Calculated properties

orthorhombic Mg$_5$ZnO$_6$ [Cmmm] (at 12 GPa) was studied in DFT (PBEsol), where its m$_h$* (harmonic average over directions) equals 0.794 m_e. Within PET-MAD-S 1.6 (machine-learned potential), cubic aluminum nitride [Fm$\bar{3}$m] (-0.8% (111) biaxial strain) is found to have a total energy per atom referenced to zero strain of 2.279 meV per atom and an average in-plane normal stress (+ tensile, − compressive) of -5.511 GPa. Within DFT-LDA, monoclinic MgPb$_4$Se$_3$Te$_2$ [Cm] (remark: doubtful) is found to have a CBM effective mass of 0.20 m_e. monoclinic CoPt$_3$Si$_4$ [Pm] (+4.5% shear, axes [010] and [001]) was studied in r2SCAN meta-GGA, where its D(E) averaged from about 0.2 eV below to about 0.2 eV above E$_F$ equals 0.250 states/eV per atom. trigonal InAl$_2$Sb$_3$ [P3m1] was studied in DFT (PBE), where its bulk modulus K equals 45 GPa. RhCo [Imma] was studied in RPBE (remark: doubtful: it includes the strain energy of another functional's geometry), where its ΔE vs. R$\bar{3}$m order equals 5.066 meV per atom. Within GLLB-SC, K2NiF4-type Sr$_2$ZrO$_4$ is found to have a m$_h$* (harmonic average over directions) of 1.995 m_e. Within r2SCAN+D4, gray selenium (Se) (remark: doubtful: it relaxed to a cell whose proportions differ from the given one's by over 8%) is found to have an atomic volume of 27.3 Å^3/atom. Experiment gives Se (P3221) a volume of 27.10 Å³/atom (diffraction). Within SevenNet-l3i5 (machine-learned potential), tetragonal AgCuAl$_4$ [P4/mmm] is found to have an E$_f$ of 0.04 eV/atom. Within WC, a sheet of ordered W$_{0.5}$Mo$_{0.5}$Se$_{0.5}$Te$_{1.5}$ (remark: doubtful) is found to have a VBM depth below vacuum of 4.96 eV. Within DFT (PBEsol), Sn3C2Ge [P3m1] is found to have an atomic volume of 19.5 Å^3/atom. Within DFT (PBEsol), tetragonal indium niobate [P$\bar{4}$m2] is found to have an atomic volume of 11.1 Å^3/atom. Experiment gives InNbO4 (P2/c) a volume of 11.96 Å³/atom (diffraction). wurtzite Si$_{0.5}$Ge$_{0.5}$ [P6$_3$mc] was studied in GW (G0W0@PBEsol), where its calculated direct band gap equals 1.024 eV. Within SCAN, zinc blende tungsten mononitride (remark: doubtful: it includes the strain energy of another functional's geometry) is found to have an E$_f$ of 0.31 eV/atom. In experiments on WN (phase not stated), the formation enthalpy is -24 kJ/mol. KNbO3 [P4mm] was studied in DFT (PBE), where its calculated energy band gap equals 1.63 eV. rhombohedral ordered Cd$_{0.5}$Zn$_{0.5}$SnO$_3$ [R3] was studied in DFT (PBEsol), where its lowest optical-branch frequency at the BZ center (negative for an imaginary mode) equals 109.0 cm-1. Within DFT (PBE), Ge2N2O [Cc] is found to have a crystal density of 6.314 g/cm^3, an average distance from each atom to its closest neighbor of 1.919 Å, a lattice constant a of 8.758 Å, a cell length b of 5.020 Å, a unit-cell parameter c of 5.424 Å and an interaxial angle β in the conventional cell of 123.4 °. Within DFT (PBEsol), rhombohedral ordered In$_{0.5}$Ga$_{0.25}$Al$_{0.25}$As [R3m] is found to have a calculated energy band gap of 0.00 eV. monoclinic AlSc$_2$N$_3$ [C2/m] (C2/m chemical order, 44% hetero-pairs) was studied in r2SCAN meta-GGA, where its atomic volume equals 10.4 Å^3/atom. alpha-quartz germania was studied in rigid-ion Morse (force field), where its atomic volume equals 16.6 Å^3/atom. In experiments on it, the volume is 13.54 Å³/atom (298 K, diffraction). Within revPBE, half-Heusler IrMnSb is found to have a D(E) averaged from about 0.2 eV below to about 0.2 eV above E$_F$ of 0.480 states/eV per atom, an average Fermi velocity of 4.318 10⁵ m/s, a spin polarisation near the Fermi level of 44.66 % and a maximum local spin moment of 3.284 μB. Within DFT (PBE), titanium mononitride (-1% (001) biaxial strain) is found to have a D(E) averaged from about 0.2 eV below to about 0.2 eV above E$_F$ of 0.416 states/eV per atom, an average Fermi velocity of 7.124 10⁵ m/s, a total energy per atom referenced to zero strain of 4.793 meV per atom and an average in-plane normal stress (+ tensile, − compressive) of -7.196 GPa. ReO3-type tungsten(VI) oxide (-1% [110] uniaxial strain) was studied in DFT (PBEsol), where its calculated energy band gap equals 0.53 eV. Measurements on WO3 (P21/c) find a band gap of 2.6 eV (n-type). Within DFT-LDA, MnP-type nickel monosilicide (-1.5% (100) biaxial strain, out-of-plane dimension fixed) is found to have a D(E) averaged from about 0.2 eV below to about 0.2 eV above E$_F$ of 0.247 states/eV per atom, a total energy per atom referenced to zero strain of 7.670 meV per atom and an average in-plane normal stress (+ tensile, − compressive) of -7.349 GPa.